Simulation summary

When perovskite BaZrS3 (+3% biaxial strain in the (100) plane) is calculated with PBEsol (remark: doubtful), the mean electronic relative permittivity is 8.157 and the long-wavelength refractive index (mean over directions) is 2.856.

We ran GFN1-xTB (tight binding) on 4H-Ge and found that its volume is 24.4 Å³ per atom. Experiment gives Ge (Fd-3m) a volume of 22.64 Å³/atom (298 K, diffraction).

When In4PSb3 (Pmm2, #25) is calculated with r²SCAN, the formation energy is -0.25 eV per atom.

We ran PBEsol on InGa3N4 (Pm, #6) and found that its volume is 12.3 Å³ per atom.

We ran PBE on TiNb3Ru8 (P-4m2, #115) (on the lattice of TiNb3Co8) and found that its mean distance to the nearest neighbour is 2.494 Å and its mean distance from the Ru site to its 6 nearest neighbours is 2.369 Å.

We ran PBEsol on ZnGaAlO4 (Imma) (+3% biaxial strain in the (100) plane) and found that its energy relative to the unstrained cell is 20.36 meV/atom and its mean in-plane stress, positive in tension is 10.87 GPa.

When TlGaBi2 (P-4m2, #115) is calculated with PBE (remark: doubtful), the density of states within about 0.2 eV of the Fermi level is 0.300 states/eV per atom.

We ran PBE on LuAgOS (I-4m2, #119) and found that its volume is 17.7 Å³ per atom.

We ran vdW-DF-C09 on TaNbV2O10 (Pm, #6) and found that its hole mass (harmonic mean over directions) is 2.101 m_e.

We ran PBE on Sr2MgB2S6 (C2/m, #12) and found that its mean electron effective mass is 0.81 electron masses.

When YNbO4 (P-4m2, #115) is calculated with GW (G0W0@LDA), the calculated smallest direct gap is 3.208 eV. When YNbO4 (monoclinic fergusonite, C2/c) is measured, the band gap is 4.55 eV (powder, UV-vis diffuse reflectance).

When rock-salt GeSe (at 1 GPa) is calculated with MACE-MPA-0 (machine-learned potential), the volume is 22.3 Å³ per atom. As measured, GeSe (Pnma) at ambient pressure has a volume of 22.91 Å³/atom (diffraction).